Calculated properties

Formula & Space group & Case & Functional & Volume [Å³ per atom] & measured \\
\hline
GaAl4N5 & Immm, #71 & uniaxial strain ε = -1.5% along [010] & r²SCAN & 8 & - \\
metacinnabar (HgS) & - & uniaxial strain ε = +0.5% along [001] & Stillinger-Weber (force field) & 25 & unstrained HgS (F-43m): volume = 25.05 Å³/atom (diffraction) \\